Simulation summary

According to PET-OMAD-S (machine-learned potential), alpha-B in R-3m (+1.5% uniaxial strain along [11-20], other dimensions held) has an E_strained − E_unstrained of 2.233 meV atom⁻¹ and a uniaxial stress σ (positive in tension) of 6.656 GPa. According to r2SCAN, tetragonal Hf4GaSi in I422 has a density of states N(E) averaged over approximately EF ± 0.2 eV of 0.650 states/eV per atom, a Drude plasma energy ħω_p averaged over directions of 3.873 eV, an intraband plasma frequency ωp (E ∥ ab) of 3.133 eV, a c-axis Drude plasma frequency of 5.036 eV, a mean ρ0 × λ over crystal directions of 14.79 10⁻¹⁶ Ω m² and a basal-plane resistivity scaling figure of merit (ρ0λ) of 21.92 10⁻¹⁶ Ω m². According to LDA, Al4AsP3 in P3m1 has a CBM effective mass of 0.33 m₀. At the HSE06 level, monoclinic BaPtSb2 in P2/m shows a computed E_gap of 0.00 eV. At the rev-vdW-DF2 level, tetragonal In2BP3 in I-4m2 (-1.2% biaxial strain in the (001) plane) shows an E_strained − E_unstrained of 2.262 meV atom⁻¹ and a direction-averaged in-plane stress σip (positive for tension) of -1.480 GPa. According to r2SCAN+D3(BJ), monoclinic Hf7ZrAl4 in Cm has a density of states N(E) averaged over approximately EF ± 0.4 eV of 0.606 states/eV per atom and an E_mix (ref. Zr2Al and Hf2Al, both P-62m) of 4.081 meV atom⁻¹. At the LDA level, tetragonal Hf2N2O in I4/mmm shows a volume of 16.8 A^3/atom. According to r2SCAN, orthorhombic AlInSbBi in Pmm2 (-2.4% biaxial strain in the (010) plane) (remark: without LO-TO splitting) has a highest-frequency Γ mode without LO–TO splitting of 305 cm^-1. At the LDA level, tetragonal Mg4RhNi in I422 shows a density of states N(E) averaged over approximately EF ± 0.4 eV of 0.442 states/eV per atom. At the rev-vdW-DF2 level, Na2AgAs in Cmcm shows a computed E_gap of 0.67 eV. At the SevenNet-l3i5+D3(BJ) (machine-learned potential) level, rhombohedral YAlCO in R-3m shows a softest optical mode frequency at q = 0 (negative if unstable) of 100.5 cm^-1. According to PET-MAD-S 1.6 (machine-learned potential), Al2TeSe4 in I4/m (+2% biaxial strain in the (001) plane) has an average lattice thermal conductivity at 300 K of 3.778 W m-1 K-1, an in-plane (⊥ c) lattice thermal conductivity at 300 K of 3.260 W m-1 K-1, a c-axis phonon thermal conductivity κph at T = 300 K of 4.814 W m-1 K-1 and an average κL at 300 K (isotopically pure) of 3.856 W m-1 K-1. According to MACE-MPA-0 (machine-learned potential), PdAgO2 in P63/mmc has a heat of formation of -0.39 eV atom⁻¹. At the PET-OMAD-S (machine-learned potential) level, half-Heusler LiAlGe shows a G_Hill of 43.73 GPa, a VRH Young's modulus of 105.0 GPa, a single-crystal elastic constant C11 of 108.7 GPa, a single-crystal elastic constant C12 of 33.09 GPa, a single-crystal elastic constant C44 of 48.20 GPa and a Poisson's ratio (Voigt–Reuss–Hill average) of 0.200. According to mBJ, rhombohedral ZnAlAsSe in R3m (-1% biaxial strain in the (0001) plane) has a computed E_gap of 2.69 eV. Experimentally, unstrained CoPt (P4/mmm) has a volume of 13.34 Å³/atom (diffraction). At the r2SCAN level, L10 CoPt in P4/mmm (-1.2% uniaxial strain along [110]) shows a volume of 13.3 A^3/atom.